DFT results

Formula, Symmetry, System, Method, Remark, Result, expt.
Pt3Te2, -, "nanosheet, biaxial strain ε∥ = -2%", revPBE, doubtful, density of states within about 0.2 eV of the Fermi level 0.348 states/eV per atom, -
cubic Be4PdZn, F-43m, with the lattice vectors of Be4CuZn, DFT (PBEsol), -, density of states within about 0.2 eV of the Fermi level 0.160 states/eV per atom, -
rhombohedral HgPbO3, R32, +2% biaxial (0001) strain at constant perpendicular cell length, LAK, doubtful, density of states within about 0.2 eV of the Fermi level 0.086 states/eV per atom, -
tetragonal ordered CdS0.5Se0.5, P4/mmm, -, DFT (PBE), doubtful, density of states within about 0.2 eV of the Fermi level 0.089 states/eV per atom, -
cubic K2AgMnF6, Fm-3m, -, DFT (PBEsol), -, density of states within about 0.2 eV of the Fermi level 0.201 states/eV per atom; spin polarisation near the Fermi level 100 %; largest spin moment on one atom 3.338 μB, -
orthorhombic YReIr2Si2, Cmmm, -, DFT (PBE), doubtful, density of states within about 0.2 eV of the Fermi level 0.759 states/eV per atom, -
B2 CoGa, -, -, r2SCAN meta-GGA, -, density of states within about 0.2 eV of the Fermi level 0.619 states/eV per atom; mean Fermi velocity 2.512 10⁵ m/s; shear modulus (Hill average) 82.89 GPa; Young's modulus (Hill average) 218.8 GPa; elastic constant C11 262.3 GPa; elastic constant C12 171.9 GPa, -
monoclinic MnNbGe2, P2_1, -, DFT (PBEsol), -, density of states within about 0.2 eV of the Fermi level 0.539 states/eV per atom; spin polarisation near the Fermi level 6.29 %; largest spin moment on one atom 2.226 μB, -
L10 NiPt, P4/mmm, -, DFT (PBE), -, density of states within about 0.2 eV of the Fermi level 1.477 states/eV per atom; mean Fermi velocity 3.224 10⁵ m/s; spin polarisation near the Fermi level -55.07 %; largest spin moment on one atom 0.737 μB; Drude plasma energy (mean over directions) 6.931 eV; Drude plasma energy (in the basal plane) 7.070 eV, "Ni0.5Pt0.5 (alloy, Fm-3m): ordered moment = 0.28 μB (for Ni, magnetic diffuse neutron scattering)"
GaAs, P63/mmc, -, revPBE+D3(BJ), -, density of states within about 0.2 eV of the Fermi level 0.404 states/eV per atom; mean Fermi velocity 8.961 10⁵ m/s; energy relative to the zinc blende structure 247.9 meV/atom, -
eta-AuSn4, Ccce, -, r2SCAN meta-GGA, -, density of states within about 0.2 eV of the Fermi level 0.401 states/eV per atom, -
cubic Y4PTe3, Pm-3m, -, DFT (PBE), doubtful, density of states within about 0.2 eV of the Fermi level 0.452 states/eV per atom, -
BaCr2As2, I4/mmm, -, DFT (PBE), -, density of states within about 0.2 eV of the Fermi level 0.715 states/eV per atom; largest spin moment on one atom 2.529 μB, "ordered moment = 1.88 μB (for Cr, at 2 K, by neutron diffraction, on a powder)"
WVSe2Te2, P-6m2, -, vdW-DF-C09, -, density of states within about 0.2 eV of the Fermi level 0.310 states/eV per atom; spin polarisation near the Fermi level -22.41 %; largest spin moment on one atom 0.844 μB, -
D022 VNi3, -, -, optB88-vdW, -, density of states within about 0.2 eV of the Fermi level 0.706 states/eV per atom; mean Fermi velocity 2.661 10⁵ m/s, -
AlB2-type ZrB2, P6/mmm, -2.4% biaxial strain in the (0001) plane, DFT (PBE), -, "density of states within about 0.2 eV of the Fermi level 0.097 states/eV per atom; energy relative to the unstrained cell 21.84 meV/atom; mean in-plane stress, positive in tension -14.35 GPa", -
NiAs-type AlAs, P6_3/mmc, -, DFT (PBE), -, density of states within about 0.2 eV of the Fermi level 0.198 states/eV per atom; mean Fermi velocity 6.725 10⁵ m/s, -
cubic AuCd3, Pm-3m, -, vdW-DF-cx, -, density of states within about 0.2 eV of the Fermi level 0.286 states/eV per atom, -
orthorhombic Cu3Ni3In2Sb2, Pmm2, "(001) biaxial strain, ε = -2.4%", DFT (PBEsol), "doubtful: the k-mesh, or the interpolation on it, may be too coarse", density of states within about 0.2 eV of the Fermi level 0.354 states/eV per atom, -
cubic BeCo2Si, Fm-3m, with the lattice vectors of MnCo2Si, DFT (PBE), -, density of states within about 0.2 eV of the Fermi level 0.549 states/eV per atom; mean Fermi velocity 2.625 10⁵ m/s; largest spin moment on one atom 0.000 μB, -
Pt2Al, P-3m1, on the lattice of Ni2Al, r2SCAN meta-GGA, "doubtful: a control may not isolate what it is meant to, or may not be quite as described", density of states within about 0.2 eV of the Fermi level 0.299 states/eV per atom, -
hexagonal BaTiTe3, P6_3/mmc, "(0001) biaxial strain, ε = +2%", DFT (PBE), -, "density of states within about 0.2 eV of the Fermi level 0.460 states/eV per atom; energy relative to the unstrained cell 4.954 meV/atom; mean in-plane stress, positive in tension 1.190 GPa", -
trigonal CTa2, P-3m1, with the lattice vectors of CV2, DFT (PBEsol), -, "density of states within about 0.2 eV of the Fermi level 0.374 states/eV per atom; mean Fermi velocity 5.151 10⁵ m/s; Drude plasma energy (mean over directions) 5.585 eV; Drude plasma energy (in the basal plane) 5.670 eV; Drude plasma energy (along c) 5.411 eV; resistivity times mean free path, ρλ (mean over directions) 10.00 10⁻¹⁶ Ω m²", -
HfRu2N3, P-3m1, -, PBE+rVV10L, -, density of states within about 0.2 eV of the Fermi level 0.640 states/eV per atom, -
CuZn, P4/mmm, -, SCAN, -, density of states within about 0.2 eV of the Fermi level 0.240 states/eV per atom; mean Fermi velocity 13.82 10⁵ m/s, -
ZrMoN2, R-3m, on the lattice of ZrTiN2, DFT-LDA, -, density of states within about 0.2 eV of the Fermi level 0.497 states/eV per atom; mean Fermi velocity 5.329 10⁵ m/s, -
trigonal HfTa2N3, P-3m1, -, DFT (PBEsol), -, density of states within about 0.2 eV of the Fermi level 0.360 states/eV per atom, -
tetragonal FeCo2Cu, P4/mmm, with the lattice vectors of FeCo2Pd, DFT-LDA, -, density of states within about 0.2 eV of the Fermi level 0.846 states/eV per atom; mean Fermi velocity 3.005 10⁵ m/s; spin polarisation near the Fermi level -54.82 %; largest spin moment on one atom 2.586 μB, -
CuScSn2O6, Pmm2, -, DFT-LDA, doubtful, density of states within about 0.2 eV of the Fermi level 0.115 states/eV per atom, -
trigonal Pt3SSe5, P3m1, -, r²SCAN+rVV10, -, density of states within about 0.2 eV of the Fermi level 0.170 states/eV per atom, -
orthorhombic CdSn3O4, Pmm2, P = 1.5 GPa, r²SCAN+rVV10, doubtful, density of states within about 0.2 eV of the Fermi level 0.076 states/eV per atom, -
FeCoB2, Pmn21, "+1.5% biaxial strain in the (010) plane, other dimensions held", DFT (PBEsol), -, "density of states within about 0.2 eV of the Fermi level 0.647 states/eV per atom; spin polarisation near the Fermi level -71.60 %; largest spin moment on one atom 1.155 μB; energy relative to the unstrained cell 7.620 meV/atom; mean in-plane stress, positive in tension 10.35 GPa", -